| formula | symmetry | case | theory | remark | result | experimental value |
|---|---|---|---|---|---|---|
| Fe5Cd | Cmmm | - | PBEsol | without LO-TO splitting | highest-frequency Γ mode without LO–TO splitting 327 cm⁻¹ | - |
| TiNiSi3 | Cmmm, No. 65 | - | PBEsol | - | density of electronic states g(E) within roughly 0.2 eV on either side of the Fermi level 0.287 states/eV per atom; shear modulus (VRH average) 81.31 GPa; Hill Young's modulus E_H 207.0 GPa; Hill-averaged Poisson ratio 0.273; longitudinal sound speed in the polycrystalline material 7.584 km/s; speed of sound (shear waves, polycrystal) 4.238 km/s | - |
| lithium hexafluorogermanate (Li2GeF6) | P321, No. 150 | - | HISS | - | computed band-gap energy 10.43 eV | - |
| Au2InGaTe4 | I-42m, No. 121 | - | r²SCAN | - | volume per atom 31.7 Å^3/atom | - |
| MnFePtNi9 | P4mm, No. 99 | -1.2% equibiaxial strain in (001) | PBEsol | - | unit-cell parameter a 3.494 angstrom; c 10.74 angstrom; calculated density 10.56 g/cm^3; mean nearest-neighbour (NN) spacing 2.462 angstrom; min. Ni–1NN distance 2.452 angstrom; maximum first-shell bond length around nickel 2.565 angstrom | - |
| Fe3Ge | Pm-3m, No. 221 | uniaxial [001] strain of -1% | PBEsol | - | volume per atom 11.5 Å^3/atom | unstrained Fe3Ge (P63/mmc): volume 12.21 Å³/atom (diffraction) |
| 2H-silicon carbide | P63mc, No. 186 | - | LDA | - | elastic constant C33 577.3 GPa; elastic constant C44 161.2 GPa; Hill-averaged Poisson ratio 0.165; Vickers hardness H_V from an empirical formula 29.95 GPa; longitudinal sound speed in the polycrystalline material 12.23 km/s; speed of sound (shear waves, polycrystal) 7.751 km/s | SiC (phase not stated): longitudinal speed of sound 12 km/s (ceramic, 298 K, hot-pressed), transverse speed of sound 7220 m/s (ceramic, sintered plate, average of nine points, ultrasonic pulse-echo); SiC (α, P63mc): Poisson's ratio 0.142 (ceramic, 298 K, sintered), Vickers hardness 24 GPa (298 K, approximate value, micro Vickers indentation) |
| Ca3FeNb2O9 | P-3m1, No. 164 | 12 GPa | PBEsol | doubtful: the cells may be in different spin or electronic states, so their differences needn't come from the stated change | volume per atom 10.9 Å^3/atom | - |
| RbUO3 | Pm-3m | - | r2SCANh | - | maximum atom-resolved spin moment 0.891 μ_B | ordered moment 0.2 μB (for U, roughly, at a low temperature, by neutron diffraction, on a powder) |
| C11H17NO3 | P1, No. 1 | uniaxial ε_[001] = +1.5%, ε_⊥ = 0 | rVV10 | - | mean nearest-neighbour (NN) spacing 1.164 angstrom; min. H–1NN distance 1.081 angstrom; maximum first-shell bond length around hydrogen 1.105 angstrom | - |
| CsMg2Ca2As3 | Pmmm, No. 47 | - | r²SCAN | - | volume per atom 31.8 Å^3/atom | - |
| Mg3S2Se | Cm, No. 8 | - | PBEsol | - | ΔE relative to the Cc configuration 2.533 meV/atom | - |
| MnNi7 | Im-3m, No. 229 | - | PET-OMat-S (machine-learned potential) | - | minimum optical phonon frequency ω_min at the Γ point (imaginary modes negative) -85.64 cm⁻¹ | - |
| Fe2ZnSi | P4/mmm | - | PBEsol | - | volume per atom 11.0 Å^3/atom | - |
| RbSr2BiO5 | Immm | - | SevenNet-l3i5 (machine-learned potential) | without LO-TO splitting | highest-frequency Γ mode without LO–TO splitting 551 cm⁻¹ | - |
| In4AlAsSb4 | R3m | - | PBEsol | - | volume per atom 32.2 Å^3/atom | - |